Within r²SCAN, rhombohedral K4CdBi2 (R-3m, no. 166) is found to have a cell parameter a of 6.147 Å and a lattice constant c of 30.23 Å.
cubic CaAlF6 (Fm-3m, no. 225) was studied in r²SCAN, where its cell parameter a equals 8.077 Å.
KNa2AcI6 (R3) was studied in r²SCAN, where its cell parameter a equals 8.284 Å and its lattice constant c equals 22.59 Å.
The point defect As_{Te} (next to 1 Bi and 5 Sb) in a sheet of BiSb3Se4Te2 (1 in every 4 substituted) was studied in r²SCAN, where its cell parameter a equals 4.084 Å, its unit-cell edge length b equals 7.224 Å, its thickness between the outermost atoms equals 7.294 Å, its average distance from the impurity site to the 6 nearest atoms equals 3.091 Å and its per-atom area change ΔA/A_0 equals -1.448 %.
Within r²SCAN, the point defect Ge_{P} in orthorhombic In4NPAs2 (Pmm2, no. 25) (1 in every 4 substituted) is found to have a cell parameter a of 4.063 Å, a unit-cell edge length b of 8.260 Å, a lattice constant c of 5.769 Å, an average distance from the impurity site to the 4 nearest atoms of 2.618 Å and a ΔV_atom/V_atom of 0.681 %.
Within r²SCAN, monoclinic Ba2Pd6AlB (C2/m, no. 12) is found to have a cell parameter a of 10.46 Å, a unit-cell edge length b of 6.037 Å and a lattice constant c of 7.117 Å.
Experiment gives Al2Cu (I4/mcm) a = 6.07, c = 4.89 Å (khatyrkite, X-ray diffraction) and a density of 4.36 g/cm³ (θ). Within r²SCAN, θ-Al2Cu (I4/mcm, no. 140) is found to have a cell parameter a of 5.987 Å, a lattice constant c of 4.813 Å, a calculated density of 4.524 g cm⁻³, a mean NN distance of 2.504 Å and an average distance between Al and its 15 nearest neighbours of 2.909 Å.
Within r²SCAN, the point defect Ba_{Fr} in cubic Fr2AgAsBr6 (Fm-3m, no. 225) (1 in every 8 substituted) is found to have a cell parameter a of 11.00 Å, an average distance from the impurity site to the 12 nearest atoms of 3.719 Å and a ΔV_atom/V_atom of -0.611 %.
Within r²SCAN+D3(BJ), the point defect Se_{S} in 2H-MoS2 (1 in every 16 substituted) is found to have a cell parameter a of 3.176 Å, a lattice constant c of 12.40 Å, an average distance from the impurity site to the 3 nearest atoms of 2.517 Å and a ΔV_atom/V_atom of 0.973 %.
The point defect Sn_{Ga} in monoclinic Ag2Ga2Se3Te (C2, no. 5) (1 in every 8 substituted) was studied in r²SCAN, where its cell parameter a equals 12.94 Å, its unit-cell edge length b equals 6.080 Å, its lattice constant c equals 6.166 Å, its average distance from the impurity site to the 4 nearest atoms equals 2.745 Å and its ΔV_atom/V_atom equals 2.303 %.
Within r²SCAN, Zr4ZnC2Bi (P-6m2) is found to have a cell parameter a of 3.391 Å and a lattice constant c of 14.38 Å.
The point defect Pt_{Cu} (site 3 of 3) in orthorhombic Y2Cu4SnGe3 (C222, no. 21) (1 in every 12 substituted) was studied in GGA-PBEsol, where its cell parameter a equals 5.771 Å, its unit-cell edge length b equals 5.760 Å, its lattice constant c equals 10.47 Å, its average distance from the impurity site to the 5 nearest atoms equals 2.584 Å and its ΔV_atom/V_atom equals 0.919 %.
Al substituting for Co in CoAuSn6 (R-3) (1 in 4) was studied in r²SCAN, where its cell parameter a equals 6.486 Å, its lattice constant c equals 16.11 Å, its average distance from the impurity site to the 6 nearest atoms equals 2.783 Å and its ΔV_atom/V_atom equals 2.138 %.
Within r²SCAN, the point defect Fe_{Mn} in tetragonal MnSe (I-4m2, no. 119) (1 in every 16 substituted) is found to have a cell parameter a of 4.152 Å, a lattice constant c of 5.748 Å, an average distance from the impurity site to the 4 nearest atoms of 2.466 Å and a ΔV_atom/V_atom of -0.633 %.
Within r²SCAN, LaFe2PN (Cmcm) is found to have a cell parameter a of 3.771 Å, a unit-cell edge length b of 10.56 Å, a lattice constant c of 6.724 Å, a calculated density of 7.333 g cm⁻³, a mean NN distance of 2.059 Å and a shortest interatomic distance d_min of 1.789 Å.
Within r²SCAN, the point defect Bi_{Mg} in wolframite-type MgWO4 (P2/c, no. 13) (1 in every 4 substituted) is found to have a cell parameter a of 4.818 Å, a unit-cell edge length b of 5.727 Å, a lattice constant c of 5.075 Å, an average distance from the impurity site to the 6 nearest atoms of 2.297 Å and a ΔV_atom/V_atom of 6.694 %.
In the lab, LiIrF6 (R-3) shows a = 5.061, c = 13.626 Å (299 K, synchrotron powder XRD). rhombohedral LiIrF6 (R-3, no. 148) was studied in r²SCAN, where its cell parameter a equals 4.983 Å and its lattice constant c equals 13.61 Å.
Within r²SCAN, Ga3AlP4 (I-42m) is found to have a cell parameter a of 5.462 Å and a lattice constant c of 10.91 Å.
The point defect As_{S} (site 5 of 5) in trigonal Mg3Zn5S5Te3 (P3m1, no. 156) (1 in every 15 substituted) was studied in r²SCAN, where its cell parameter a equals 4.067 Å, its lattice constant c equals 27.08 Å, its average distance from the impurity site to the 4 nearest atoms equals 2.410 Å and its ΔV_atom/V_atom equals 0.404 %.
The point defect Sc_{Y} (8-fold site) in hexagonal Y5Ge3 (P63/mcm, no. 193) (1 in every 20 substituted) was studied in r²SCAN, where its cell parameter a equals 8.477 Å, its lattice constant c equals 6.401 Å, its average distance from the impurity site to the 8 nearest atoms equals 3.045 Å and its ΔV_atom/V_atom equals -1.086 %.
The point defect Cu_{Pt} in tetragonal Zr2PtSi2 (P4/mbm, no. 127) (1 in every 6 substituted) was studied in r²SCAN, where its cell parameter a equals 6.401 Å, its lattice constant c equals 4.090 Å, its average distance from the impurity site to the 4 nearest atoms equals 2.511 Å and its ΔV_atom/V_atom equals -0.327 %.
monoclinic Sn4BiP2 (C2/m, no. 12) was studied in GGA-PBEsol, where its cell parameter a equals 6.872 Å, its unit-cell edge length b equals 3.993 Å, its lattice constant c equals 12.96 Å, its calculated density equals 7.081 g cm⁻³, its mean NN distance equals 2.809 Å and its average distance between P and its 6 nearest neighbours equals 2.774 Å.
The point defect Pb_{Bi} in tetragonal MgBi2O6 (P42/mnm, no. 136) (with 12.5% lead) was studied in r²SCAN, where its cell parameter a equals 4.856 Å, its lattice constant c equals 9.777 Å, its average distance from the impurity site to the 6 nearest atoms equals 2.160 Å and its ΔV_atom/V_atom equals 0.703 %.
MgIrRhAl (F-43m) was studied in r²SCAN, where its cell parameter a equals 6.051 Å, its calculated density equals 10.38 g cm⁻³, its mean NN distance equals 2.620 Å and its average distance between Mg and its 8 nearest neighbours equals 2.620 Å.